HSE06 run on SnSSe (P2/m), phosphorus replacing selenium (P_Se), substitution level 1/8 (remark: doubtful) finished: computed largest energy gap near the Fermi level = 0.684 eV [observed: SnSSe (alloy, P-3m1): band gap = 1.59 eV (nanostructure, diffuse reflectance)]